Computed values

crystal & symmetry & method & result & observed \\
\hline
double perovskite Sr2CaTeO6 & - & HSE06 & theoretical energy gap 5.47 eV & band gap = 3.75 eV (monoclinic double perovskite, ceramic, UV-vis diffuse reflectance) \\
CdI & P-3m1, trigonal & r2SCAN+rVV10 & G 8 GPa; modulus of elasticity in tension 20 GPa & - \\
SrLa2Ni2B2ON2 & I4/mmm & a learned potential, on a structure that the potential relaxed and DFT didn't & MLIP-relaxed volume (no DFT relaxation) 13.81 Å³/atom; ΔEf with both energy and relaxation from an ML potential instead of DFT -1.378 eV/atom; MLP-predicted formation energy with respect to competing phases for a structure relaxed by the MLP only, without DFT 32 meV per atom & - \\
Cu2In2Se3S & C2, monoclinic & r2SCAN & average volume per atom 23.6 Å³/atom & - \\
(211)-oriented Zn4O(BO3)2 surface & F4_132, cubic & r2SCAN & surface energy γ 0.80 J m-2 & - \\
MgPt8 & I4/mmm, tetragonal & r2SCAN & bulk modulus B0 243 GPa & - \\
Co8Pt16BP3 & P4/mmm, tetragonal & r2SCAN & heat of formation -0.24 eV/atom & - \\
KNbO2 & P-62m, hexagonal & r2SCAN & average volume per atom 13.1 Å³/atom & - \\